Compound  Space group  Case  Functional  Remark  Result  measured
rhombohedral CuGaAl  R-3m, No. 166  (01-12) surface  r2SCAN meta-GGA  -  work function 4.47 eV  -
RbLiY2O4  R-3m  -  r2SCAN meta-GGA  -  volume 14.6 Å³ per atom  -
orthorhombic KTl<sub>3</sub>O<sub>2</sub>F<sub>4</sub>  Pmc2<sub>1</sub>, No. 26  -  DFT (PBE)  -  calculated least direct gap 1.78 eV  -
Ga-doped 4H-SiC (10^20.23 cm⁻³) grown at 2200 °C with an anion share of 1  -  -  HSE06 defect energies in mass action  -  log10 of the solubility per cm³ 19.59; supersaturation 0.544 eV  -
tetragonal CuZnS<sub>2</sub>  I-42d, No. 122  -  r2SCAN meta-GGA  -  volume 18.4 Å³ per atom  -
rhombohedral Zr<sub>2</sub>Pd<sub>2</sub>P<sub>3</sub>  R-3m, No. 166  -  r2SCAN meta-GGA  -  net moment 0.00 μB per atom  -
cubic titanium pyrophosphate  Pa-3, No. 205  -  r2SCAN meta-GGA  -  density 2.73 g/cm³; energy above competing phases 26 meV/atom; cohesive energy 5.80 eV/atom  TiP2O7 (cubic, Pa-3): density 3.106 g/cm³ (x-ray data)
monoclinic BaPdP  P2<sub>1</sub>/c, No. 14  (100) surface  r2SCAN meta-GGA  -  surface energy 0.59 J/m²  -
monoclinic Li<sub>2</sub>BaCaH<sub>6</sub>  Cm, No. 8  -  r2SCAN meta-GGA  -  calculated band gap 2.68 eV  -
trigonal PbMgZn<sub>3</sub>Cl<sub>12</sub>  P312, No. 149  -  rev-vdW-DF2  -  density 3.55 g/cm³; energy above competing phases 55 meV/atom  -
RaPtP  P213  (111) surface  r2SCAN meta-GGA  -  surface energy 0.71 J/m²  -
SiO<sub>2</sub>(0.5 nm)/HfO<sub>2</sub>(2.4 nm)/HfN structure whose capping plane includes 1 Al and whose O plane includes 2 C and 1 N atoms  -  -  DFT (PBE)  -  work of separation 7.84 J/m²  -
rhombohedral ErLuCl<sub>6</sub>  R-3, No. 148  -  r2SCAN+rVV10  4f moments left out  net moment 0.00 μB per atom  -
hexagonal LiGaGe  P6<sub>3</sub>mc, No. 186  (10-10) surface  DFT (PBE)  -  surface energy 0.61 J/m²  -
trigonal PbBiReO<sub>7</sub>  P-3, No. 147  -  HSE06 hybrid DFT  -  calculated band gap 3.26 eV  -
rhombohedral La<sub>2</sub>YGaO<sub>6</sub>  R-3, No. 148  -  r2SCAN meta-GGA  -  net moment 0.00 μB per atom  -
orthorhombic Zr<sub>3</sub>Cu<sub>4</sub>Si<sub>4</sub>  Immm, No. 71  -  r2SCAN meta-GGA  -  density 6.51 g/cm³; cohesive energy 5.29 eV/atom; states at Fermi level 0.436 per eV per atom  -
SnSe doped to 10^18.8 cm⁻³ with sodium and grown at 400 °C with the anion chemical potential a fraction 1 of the way from the anion-poor to the anion-rich limit  -  -  HSE (33% exact exchange)  -  acceptor level 0.00300 eV  -
Ca26PdS27  I4/mmm  -  r2SCAN meta-GGA  -  energy of formation -2.35 eV per atom  -
Ca2PCl  Fd-3m  -  HSE06 with spin-orbit coupling  -  band gap with spin-orbit coupling in HSE06 2.24 eV; spin splitting at the valence edge in HSE06 0.000 meV; Rashba coefficient of the valence edge in HSE06 0.00 eV Å; spin splitting at the conduction edge in HSE06 0.000 meV; Rashba coefficient of the conduction edge in HSE06 0.00 eV Å; valley splitting of the valence edge in HSE06 0.000 meV  -
monoclinic Sr<sub>2</sub>Pd<sub>6</sub>Tl  C2/m, No. 12  (111) surface  r2SCAN meta-GGA  -  surface energy 0.98 J/m²  -
m-Ni<sub>4</sub>B<sub>3</sub>  -  -  r2SCAN meta-GGA  -  density 7.60 g/cm³; energy above competing phases -16 meV/atom; cohesive energy 5.57 eV/atom; states at Fermi level 0.38 per eV per atom  density 7.43 g/cm³ (monoclinic, theoretical density from lattice)
Ge, doped with 10^20.35 cm⁻³ Ga, grown at 900 °C with 10^−2.5 bar of hydrogen  -  -  HSE (25% exact exchange in Si, 33% in Ge) defect energies with mass action  -  log10 of the holes per cm³ 20.35  -
Cu<sub>3</sub>Pd/Ir(111) system under conditions of 35 °C and 100 Pa  -  -  RPBE  counted from water less hydrogen  energy of adsorbed O 0.81 eV  -
ZnHTe  P3m1  interstitial H  the study of a defect in HSE06 (on r2SCAN's structures)  -  defect's donor level by HSE06, below the conduction-band bottom 0.69 eV; defect's acceptor level by HSE06, above the valence-band top 1.41 eV; defect's deepest level by HSE06, from the nearer band edge 0.69 eV  -
orthorhombic Zn<sub>3</sub>SbI<sub>3</sub>  Amm2, No. 38  (100) surface  r2SCAN+rVV10  -  semilocal ionisation energy 5.08 eV; semilocal electron affinity 3.67 eV  -
orthorhombic potassium nitrite  Imm2, No. 44  -  r2SCAN meta-GGA  -  density 1.92 g/cm³; energy above competing phases 17 meV/atom; cohesive energy 3.81 eV/atom  KNO2 (phase not stated): density 1.915 g/cm³ (given as specific gravity)
hexagonal Sc<sub>2</sub>Ir<sub>3</sub>Ge  P6<sub>3</sub>/mmc, No. 194  -  r2SCAN meta-GGA  -  density 12.52 g/cm³; energy above competing phases 57 meV/atom; cohesive energy 6.46 eV/atom; states at Fermi level 0.52 per eV per atom  -
monoclinic hafnium(IV) nitride  P2<sub>1</sub>/m, No. 11  -  r2SCAN meta-GGA  -  density 10.34 g/cm³; energy above competing phases 70 meV/atom; cohesive energy 7.27 eV/atom  Hf3N4 (cubic (c-Hf3N4), I-43d): density 13.06 g/cm³
cubic LaPt  Pm-3m, No. 221  -  r2SCAN+rVV10  -  volume 24.0 Å³ per atom  -
TiNiSi-type LaPtSn  -  -  r2SCAN+rVV10  -  volume 23.8 Å³ per atom  volume 23.63 Å³/atom (diffraction)
rhombohedral Bi<sub>2</sub>HgTiO<sub>6</sub>  R3, No. 146  -  r2SCAN+rVV10  -  density 9.08 g/cm³; energy above competing phases 64 meV/atom; cohesive energy 4.50 eV/atom  -